Compound & Symmetry & Case & Theory & Remark & Result & experiment \\
\hline
ScSiSe3 & R-3, rhombohedral & ε_biax = +4.5% in the (0001) plane, all other strains zero & r²SCANh & - & theoretical smallest valence-to-conduction band gap at the same k-point 2.270 eV & - \\
CH3F2NOS & P-1, triclinic & - & r²SCAN+D4 & doubtful & hole eff. mass (directional harmonic avg.) 7.145 m_0 & - \\
Be2GeSiAs4 & Fmm2, orthorhombic & - & r²SCAN & - & volume 19 A^3/atom & - \\
Sr2GeS3 & C2/c, monoclinic & in the Sr2SnS3 lattice & GW (G0W0 from HSE06) & - & theoretical band-gap energy 3.6 eV & - \\
SrBiFeTiO6 & R3, rhombohedral & - & r²SCAN & not the ground state & single-crystal elastic constant C44 46.63 GPa; maximum atom-resolved spin moment 4.006 μB; Poisson's ratio (Hill) 0.292; aggregate compressional wave velocity VP 5.455 km s⁻¹; isotropic aggregate VS 2.958 km s⁻¹; θD from elastic constants 424.9 K & - \\
rock-salt RbF & Fm-3m & +2% uniaxial strain along [110] & PBEsol & - & strain energy Es 0.869 meV/atom; uniaxial stress σ (positive in tension) 0.625 GPa & - \\
HgSnSeTe & P6_3mc, hexagonal & - & HLE17 & - & hole eff. mass (directional harmonic avg.) 0.415 m_0 & - \\
Pb2SeTe & Cm, monoclinic & - & LDA & - & theoretical smallest valence-to-conduction band gap at the same k-point 0.541 eV & PbSe0.5Te0.5 (alloy, Fm-3m): band gap = 0.3 eV (300 K, optical gap) \\